Computed values

formula	symmetry	functional	result	measured
SnCl2 (stannous chloride)	#164	HSE06+D3	calculated smallest direct gap 3.37 eV; calculated band-gap energy (incl. SOC) 2.71 eV; mass per unit volume 3.58 g cm⁻³; energy relative to the most stable decomposition products 93 meV atom⁻¹	SnCl2 (Pnma): band gap = 3.9 eV (300 K, diffuse reflectance); SnCl2 (orthorhombic, Pnma): density = 3.95 g/cm³ (298 K)
monoclinic gallium telluride	-	HSE06	calculated smallest direct gap 1.74 eV	band gap = 1.66 eV (298 K)